Calculated properties

compound & space group & system & experiment & method & remark & result \\
\hline
Hg$_{4}$CdSe$_{2}$Te$_{3}$ & R3m, no. 160 & - & - & Stillinger-Weber (force field) & - & lowest zone-center optical phonon frequency (negative if imaginary) 23.89 1/cm \\
SrNi$_{3}$O$_{4}$ & Pm$\bar{3}$n, no. 223 & - & - & CHGNet 0.3.0 (machine-learned potential) & - & G$_{VRH}$ 51.04 GPa; isotropic Young's modulus in the Voigt–Reuss–Hill (VRH) scheme 136.0 GPa; elastic modulus C$_{11}$ 218.0 GPa; elastic modulus C$_{12}$ 93.96 GPa; elastic modulus C$_{44}$ 44.79 GPa; ν (Hill average) 0.333 \\
LuGa$_{2}$Al$_{4}$P$_{7}$ & Imm2, no. 44 & P = 2 GPa & - & DFT-PBEsol & - & atomic volume 20.9 A^3/atom \\
LiRhCo$_{2}$C & P4/mmm, no. 123 & - & - & PBEsol+SOC & - & magnetization M 0.37 μB/atom \\
Mn$_{3}$Sn & Pm$\bar{3}$n, no. 223 & - & Mn3Sn (P63/mmc): volume = 15.77 Å³/atom (diffraction) & r2SCAN+rVV10 & not the ground state & atomic volume 16.6 A^3/atom \\
Mg2HgZnS4 & P3m1 & - & - & hybrid DFT (HSE06) & - & calculated VBM–CBM gap 2.16 eV \\
Pd2NiSi4 & C2/m & +1.6% uniaxial strain along [100] & - & mTASK & - & DOS within ~0.2 eV of E$_{F}$ 0.295 states/eV per atom \\
MnTiVS4 & Cm & - & - & N12 & doubtful: it includes the strain energy of another functional's geometry & E$_{form}$ -0.97 eV/atom \\